Calculated properties

When MnFeTa₂O₈ [#8] is calculated with PBE, the largest local magnetic moment (spin contribution) is 3.845 Bohr magnetons and the ΔE_mix vs. C2/m FeTaO₄ and C2/m MnTaO₄ is -4.176 meV/atom.
When rutile-type vanadium(II) fluoride(001) (4.9 Å slab) is calculated with PW91, the largest local magnetic moment (spin contribution) is 2.635 Bohr magnetons.
We ran r2SCAN+rVV10 on LiNbO3-type GaFeO3 [R3c] (remark: not the ground state) and found that its largest local magnetic moment (spin contribution) is 4.141 Bohr magnetons. As measured, GaFeO3 (Pna21) has an ordered moment of 4.5 μB (for Fe, Fe2 site).
When RuFeCl6 [R3] is calculated with LDA, the largest local magnetic moment (spin contribution) is 3.657 Bohr magnetons.
When corundum vanadium(III) oxide [#167] is calculated with optB88-vdW, the largest local magnetic moment (spin contribution) is 1.029 Bohr magnetons. In experiments on it, the ordered moment is 1.2 μB (for V).
We ran PBE0+D3(BJ)-ATM on VZr₂NbO₈ [#82] and found that its largest local magnetic moment (spin contribution) is 1.517 Bohr magnetons.
When a neutral P vacancy (site 1 of 2) in MgP2Mo2O10 [P1] (30-atom cell) is calculated with PBE (remark: doubtful), the largest local magnetic moment (spin contribution) is 0.369 Bohr magnetons.
We ran PBE+D2 on an atomically thin sheet of CdCl2-type nickel(II) chloride (number of layers: 3) and found that its largest local magnetic moment (spin contribution) is 1.470 Bohr magnetons.
When chromium difluoride (CrF₂) [#14] (at a (100) biaxial strain of -1.2%) is calculated with PBEsol, the largest local magnetic moment (spin contribution) is 3.016 Bohr magnetons. Experiment gives unstrained CrF2 (monoclinic distorted rutile, P21/c) an ordered moment of 3.6 μB (for Cr, neutron powder diffraction).
We ran LDA on Li3Ti2Ni2O8 [C2/m] and found that its largest local magnetic moment (spin contribution) is 1.445 Bohr magnetons.
We ran SCAN on the neutral potassium vacancy (11-fold site) in potassium phosphide (K₃P) [#194] (supercell of 24 atoms) and found that its largest local magnetic moment (spin contribution) is 0.072 Bohr magnetons.
We ran r2SCAN on GeCr2SiSe6 [R3] and found that its largest local magnetic moment (spin contribution) is 3.208 Bohr magnetons.
We ran PBE on a neutral Al vacancy (site 2 of 4) in Al4As3Sb [Cm] (under +1.2% of biaxial strain in the (10-10) plane (on the ordered crystal's own axes), 32-atom cell) and found that its largest local magnetic moment (spin contribution) is 0.390 Bohr magnetons.
When TiVO₄(100) [#113] (6.8 Å slab) is calculated with WC, the largest local magnetic moment (spin contribution) is 1.434 Bohr magnetons.
We ran SCAN on ScVTa₂O₈ [#44] and found that its largest local magnetic moment (spin contribution) is 1.808 Bohr magnetons.
We ran PBEsol on a cadmium-for-aluminum substitution in LaYAl₂O₆ [#155] (1/8 substitution) (remark: doubtful: the cell's symmetry or starting geometry may have kept it from a lower structure) and found that its largest local magnetic moment (spin contribution) is 0.104 Bohr magnetons.
When HfWTi₂O₈ [#35] is calculated with HSE06, the largest local magnetic moment (spin contribution) is 0.500 Bohr magnetons.
We ran PBEsol on an iron-for-titanium substitution (site 2 of 2) in ordered Ba₀.₅Sr₀.₅TiO₃ [#160] (1/8 substitution) and found that its largest local magnetic moment (spin contribution) is 2.936 Bohr magnetons.
We ran LDA on copper aluminate spinel and found that its largest local magnetic moment (spin contribution) is 0.622 Bohr magnetons.
When CrGaS₂Br₂ [#25] is calculated with LDA+U, the largest local magnetic moment (spin contribution) is 2.931 Bohr magnetons.
When V substituting for Ti (site 1 of 2) in WTi3O8 [Cmmm] (1 in 6) is calculated with PBE (remark: doubtful), the largest local magnetic moment (spin contribution) is 1.434 Bohr magnetons.
When pyrochroite H2MnO2 [P-3m1] is calculated with HSE06 (remark: not the ground state), the largest local magnetic moment (spin contribution) is 4.609 Bohr magnetons. Experiment gives it an ordered moment of 4.95 μB (powder, for Mn, low-temperature magnetic structure determination).
When the neutral silicon vacancy in sinoite (disilicon dinitride oxide) (supercell of 30 atoms) is calculated with PBE (remark: doubtful), the largest local magnetic moment (spin contribution) is 0.607 Bohr magnetons.
When LiCoF₄ [#14] is calculated with PBE (remark: not the ground state), the largest local magnetic moment (spin contribution) is 2.941 Bohr magnetons. Measurements on it find an ordered moment of 3.62 μB (for Co, at 2 K, by neutron diffraction, on a powder).
When the (001) surface of rutile MnF2 [P42/mnm] (6.6 Å film) is calculated with WC (remark: not the ground state), the largest local magnetic moment (spin contribution) is 4.474 Bohr magnetons.
When CrSiTe3 [R-3] is calculated with PBE+D3(BJ), the largest local magnetic moment (spin contribution) is 2.815 Bohr magnetons. In experiments on it, the ordered moment is 2.8 μB (rhombohedral van der Waals layered, single crystal, for Cr, 2 K, isothermal magnetization).
When a phosphorus-for-carbon substitution (site 4 of 6) in TiSiC₂ [#156] (1/18 substitution) is calculated with PBE, the largest local magnetic moment (spin contribution) is 0.147 Bohr magnetons.
When a mercury-for-gallium substitution in IGZO (InGaZnO₄) [#160] (1/4 substitution) is calculated with PBEsol, the largest local magnetic moment (spin contribution) is 0.192 Bohr magnetons.
We ran PBEsol on FeAlF₅(100) [#71] (3.6 Å slab) and found that its largest local magnetic moment (spin contribution) is 3.498 Bohr magnetons.
We ran HSE06 on Cs₂MnH₆ [#225] and found that its largest local magnetic moment (spin contribution) is 3.261 Bohr magnetons.
When an atomically thin sheet of Fe₂AsI [#99] (1 ML) is calculated with HSEsol, the largest local magnetic moment (spin contribution) is 3.178 Bohr magnetons.
When a molybdenum-for-niobium substitution (site 2 of 2) in LaYNb₂O₈ [#5] (1/4 substitution) is calculated with PBEsol (remark: doubtful), the largest local magnetic moment (spin contribution) is 0.715 Bohr magnetons.